PET-OMAD-S (machine-learned potential) gives AgIrRu2 [Pmm2, orthorhombic] (remark: without LO-TO splitting) a highest phonon wavenumber at q = 0 (without LO–TO splitting) of 251 cm⁻¹.
MACE-MPA-0 (machine-learned potential) gives F2NbTe [P4/mmm, tetragonal] (biaxially strained by +3.6% in the (001) plane, cell otherwise fixed) (remark: without LO-TO splitting) a highest phonon wavenumber at q = 0 (without LO–TO splitting) of 228 cm⁻¹.
PBE+D3(BJ) gives MoSeTe [P-6m2] (-0.75% biaxial strain in the (0001) plane) (remark: without LO-TO splitting) a highest phonon wavenumber at q = 0 (without LO–TO splitting) of 339 cm⁻¹.
DFT (LDA) gives Bi (bismuth) [P4/nmm, tetragonal] (under an applied pressure of 3 GPa) (remark: without LO-TO splitting) a highest phonon wavenumber at q = 0 (without LO–TO splitting) of 73 cm⁻¹. Measurements on Bi (phase not stated) at ambient pressure find a highest zone-centre phonon of 97 cm⁻¹ (single crystal, A1g mode, Raman spectroscopy).
PET-MAD-S 1.6 (machine-learned potential) predicts that cubic barium titanate ([110] axis strained by +1%, remaining dimensions unchanged) (remark: without LO-TO splitting) has a highest phonon wavenumber at q = 0 (without LO–TO splitting) of 456 cm⁻¹. Experimentally, unstrained BaTiO3 (P4mm) has a highest zone-centre phonon of 515 cm⁻¹ (single crystal, Raman).
DFT (PBE) predicts that AgKN2Pb [P-4m2, tetragonal] (remark: without LO-TO splitting) has a highest phonon wavenumber at q = 0 (without LO–TO splitting) of 260 cm⁻¹.
PET-OMat-S (machine-learned potential) predicts that Ag3Pd [I4/mmm, tetragonal] (remark: without LO-TO splitting) has a highest phonon wavenumber at q = 0 (without LO–TO splitting) of 173 cm⁻¹.
DFT (PBE) gives β′-AuZn (-2% (001) biaxial strain) (remark: without LO-TO splitting) a highest phonon wavenumber at q = 0 (without LO–TO splitting) of 138 cm⁻¹.
DFT (PBEsol) gives L10 GaTi (-1.2% uniaxial deformation along [001]) (remark: without LO-TO splitting) a highest phonon wavenumber at q = 0 (without LO–TO splitting) of 276 cm⁻¹.
rev-vdW-DF2 gives α-tin monoxide [P4/nmm, tetragonal] (-1.2% (001) biaxial strain) (remark: without LO-TO splitting) a highest phonon wavenumber at q = 0 (without LO–TO splitting) of 466 cm⁻¹.
PET-OMat-S+D3(BJ) (machine-learned potential) gives GaB3N3P [Pmm2] (remark: without LO-TO splitting) a highest phonon wavenumber at q = 0 (without LO–TO splitting) of 1306 cm⁻¹.
BLYP predicts that CdZnSe2 [P3m1] (remark: without LO-TO splitting) has a highest phonon wavenumber at q = 0 (without LO–TO splitting) of 204 cm⁻¹.
DFT (PBE) gives SnZn [I-4m2, tetragonal] (remark: without LO-TO splitting) a highest phonon wavenumber at q = 0 (without LO–TO splitting) of 136 cm⁻¹.
DFT (r2SCAN) predicts that antifluorite lithium telluride [Fm-3m, cubic] (remark: without LO-TO splitting) has a highest phonon wavenumber at q = 0 (without LO–TO splitting) of 302 cm⁻¹.
MACE-MPA-0 (machine-learned potential) predicts that HgSTeZn [R3m, rhombohedral] (remark: without LO-TO splitting) has a highest phonon wavenumber at q = 0 (without LO–TO splitting) of 244 cm⁻¹.
MACE-MPA-0 (machine-learned potential) gives AlO6Y3 [Cm, monoclinic] (remark: without LO-TO splitting) a highest phonon wavenumber at q = 0 (without LO–TO splitting) of 749 cm⁻¹.
DFT (PBEsol) predicts that CrNiSe2 [P-3m1, trigonal] (remark: without LO-TO splitting) has a highest phonon wavenumber at q = 0 (without LO–TO splitting) of 217 cm⁻¹.
SevenNet-0 (machine-learned potential) predicts that La3ScO6 [P3m1] (remark: without LO-TO splitting) has a highest phonon wavenumber at q = 0 (without LO–TO splitting) of 610 cm⁻¹.
SevenNet-0 (machine-learned potential) gives HfS6Zr2 [P-3m1, trigonal] (remark: without LO-TO splitting) a highest phonon wavenumber at q = 0 (without LO–TO splitting) of 269 cm⁻¹.
PET-OMAD-S (machine-learned potential) gives AsBaHg2P [P4mm, tetragonal] (remark: without LO-TO splitting) a highest phonon wavenumber at q = 0 (without LO–TO splitting) of 245 cm⁻¹.
DFT (PBEsol) gives LaB6 (lanthanum hexaboride) [Pm-3m, cubic] (under an applied pressure of 8 GPa) (remark: without LO-TO splitting) a highest phonon wavenumber at q = 0 (without LO–TO splitting) of 1368 cm⁻¹. Measurements on LaB6 (Pm-3m) at ambient pressure find a highest zone-centre phonon of 1258 cm⁻¹ (single crystal, A1g mode, highest of the Raman-active modes, Raman scattering).
MACE-MPA-0 (machine-learned potential) predicts that CoNiPt2Si4 [Pm, monoclinic] (remark: without LO-TO splitting) has a highest phonon wavenumber at q = 0 (without LO–TO splitting) of 391 cm⁻¹.
MACE-MPA-0 (machine-learned potential) predicts that InLi2Ni [F-43m, cubic] (remark: without LO-TO splitting) has a highest phonon wavenumber at q = 0 (without LO–TO splitting) of 386 cm⁻¹.
DFT (PBE) predicts that CdTi2 [I4/mmm, tetragonal] (remark: without LO-TO splitting) has a highest phonon wavenumber at q = 0 (without LO–TO splitting) of 265 cm⁻¹.